Simulation summary

r2SCAN+rVV10 run on R-3m SrCN2(01-12) on P63/mmc WSe2(0001), fit 2 finished: work per unit area to separate the interface into two free surfaces = 0.352 J m⁻², shortest interfacial contact distance = 3.28 Å, interface dipole = -0.409 eV
r2SCAN+rVV10 run on cubic antiperovskite Sr₃BiN(100) deposited on orthorhombic antiperovskite Ba₃GeO(010), coincidence cell 2 finished: work per unit area to separate the interface into two free surfaces = 1.72 J m⁻², shortest interfacial contact distance = 2.55 Å, interface dipole = -0.0165 eV
r2SCAN+rVV10 with HSE06 band edges run on I4/mmm Bi2O2Se(112) on Cm ScAl3N4(010) [wurtzite (11-20)] finished: band offset VBM(Bi₂O₂Se) − VBM(ScAl₃N₄) = 0.806 eV, band offset CBM(Bi₂O₂Se) − CBM(ScAl₃N₄) = -3.29 eV
r2SCAN+rVV10 run on trigonal SiTe₂(0001) deposited on tetragonal TiAl(101) finished: work per unit area to separate the interface into two free surfaces = 1.91 J m⁻², shortest interfacial contact distance = 2.56 Å, contact potential difference (CPD) = 0.607 eV
r2SCAN+rVV10 run on rock salt-structured HfN(001)–Cu(001) interface finished: reversible work per unit area to separate the interface into two free surfaces = 2.66 J m⁻², adhesion work (no more than twice the surface energy of the metal) = 2.66 J m⁻², Young–Dupré contact angle = 71.4 °, film–substrate separation = 2.34 Å
r2SCAN+rVV10 run on β-YF3-structured YF₃(010)–AgMg(110) interface finished: film–substrate separation = 2.35 Å
r2SCAN+rVV10 run on tetragonal Mo₂N(001) deposited on cubic PbS(100) (remark: this method failed a lab check: work of separation) finished: work per unit area to separate the interface into two free surfaces = 1.61 J m⁻²
r2SCAN+rVV10 with HSE06 band edges run on TiO₂(101) (I4₁/amd)/CaF2-type UN₂(110) junction finished: band offset VBM(TiO₂) − VBM(UN₂) = -1.94 eV, band offset CBM(TiO₂) − CBM(UN₂) = 0.307 eV
r2SCAN+rVV10 run on delafossite PtCoO₂(011̄2) deposited on triclinic Nb₂Se₉(010) finished: shortest interfacial contact distance = 2.31 Å, interface dipole = -0.255 eV
DFT-r2SCAN run on Zr₅GaSn₃ in P6₃/mcm, (112̄2)-oriented surface finished: surface energy = 1.6 J m⁻²
r2SCAN+rVV10 with HSE06 band edges run on Cmce P(010) on P3121 BeF2(10-11) finished: band offset VBM(P) − VBM(BeF₂) = 7.78 eV, band offset CBM(P) − CBM(BeF₂) = -2.90 eV
r2SCAN+rVV10 run on tetragonal Hf₅Te₄(100) deposited on orthorhombic Au₂O₃(010) finished: shortest interfacial contact distance = 1.84 Å, interface dipole = -2.38 eV
a dielectric-dependent hybrid+SOC run on K₀.₅Ag₀.₅Ta₀.₅Nb₀.₅O₃–SrTiO₃ heterointerface grown on K₀.₅Ag₀.₅Ta₀.₅Nb₀.₅O₃(001) finished: band offset VBM(K₀.₅Ag₀.₅Ta₀.₅Nb₀.₅O₃) − VBM(SrTiO₃) = 0.0170 eV, computed bandgap of K₀.₅Ag₀.₅Ta₀.₅Nb₀.₅O₃ = 3.11 eV, computed bandgap of SrTiO₃ = 3.40 eV
DFT-r2SCAN run on La₂Zr₂O₇ in Fd3̄m finished: mean atomic volume = 14 Å³/atom [measured: volume 14.26 Å³/atom (diffraction)]
r2SCAN+rVV10 run on Hf-terminated orthorhombic perovskite-structured SrHfO₃(101)–Mg(0001) interface finished: film–substrate separation = 2.07 Å
r2SCAN+rVV10 run on orthorhombic NiGe(001) deposited on hexagonal Mg(0001) finished: work per unit area to separate the interface into two free surfaces = 2.17 J m⁻², shortest interfacial contact distance = 2.63 Å, contact potential difference (CPD) = 0.854 eV